Computed values

Q: What does r2SCAN+rVV10 give for LaRhGe in P4/nmm?
A: The volume is 21.6 Å³/atom.

Q: What does r2SCAN+D4 give for BrCTh in #12?
A: The volume is 23.8 Å³/atom.

Q: What does r2SCAN give for AlB2-type zirconium diboride?
A: The volume is 10.3 Å³/atom.
In the lab, it shows a volume of 10.18 Å³/atom (diffraction).

Q: What does r2SCAN give for LaBe3N3 (lanthanum beryllium nitride) in #223?
A: The volume is 9.0 Å³/atom.

Task: estimate the r2SCAN+rVV10 result for BaInGaO4 in Pnma.
Answer: volume 12.9 Å³/atom

Q: What does r2SCAN give for Ge10HIr6Pr4 in #1 (no spin)?
A: The volume is 17.9 Å³/atom.

Q: What does r2SCAN give for LaPdIn2 in Cmcm?
A: The volume is 23.9 Å³/atom.
In experiments on LaPdIn2 (Cmcm), the volume is 23.24 Å³/atom (diffraction).

Q: What does r2SCAN+rVV10 give for CsPd3Te2 (cesium palladium telluride) in #166?
A: The volume is 29.3 Å³/atom.

Task: estimate the r2SCAN+rVV10 result for RbLuZnTe3 (rubidium lutetium zinc telluride) in #63.
Answer: volume 32.9 Å³/atom

Q: What does r2SCAN give for CsI6K5O18 in #1 (no spin)?
A: The volume is 18.2 Å³/atom.

Q: What does r2SCAN give for monoclinic yttrium oxyhydroxide?
A: The volume is 11.0 Å³/atom.

Q: What does r2SCAN give for Eu2F2O in #164?
A: The volume is 16.2 Å³/atom.

Q: What does r2SCAN+rVV10 give for ErLuCl6 (erbium lutetium chloride) in #38?
A: The volume is 23.0 Å³/atom.

Task: estimate the r2SCAN+rVV10 result for BiTh3O5 (bismuth thorium oxide) in #129.
Answer: volume 17.0 Å³/atom

Task: estimate the r2SCAN result for Rh3Ga3Ge4 (rhodium gallium germanide) in #166.
Answer: volume 16.4 Å³/atom

Q: What does r2SCAN give for AsErSe in #62?
A: The volume is 21.7 Å³/atom.

Q: What does r2SCAN give for AcPd2P2 in I4/mmm?
A: The volume is 18.6 Å³/atom.

Task: estimate the r2SCAN result for germanium dioxide in #62.
Answer: volume 10.1 Å³/atom
Experimentally, GeO2 (P42/mnm) has a volume of 9.22 Å³/atom (diffraction).

Q: What does r2SCAN give for CdKO4P in #9?
A: The volume is 16.0 Å³/atom.

Task: estimate the r2SCAN result for Th3CN2 in Immm.
Answer: volume 18.0 Å³/atom

Task: estimate the r2SCAN+rVV10 result for Ca3TlN in Pm-3m.
Answer: volume 23.5 Å³/atom

Q: What does r2SCAN+rVV10 give for N2STh2 in #164?
A: The volume is 19.2 Å³/atom.

Q: What does r2SCAN give for LuPdAs (lutetium palladium arsenide) in #189?
A: The volume is 18.4 Å³/atom.

Q: What does r2SCAN give for GaGeHYb in #156?
A: The volume is 16.6 Å³/atom.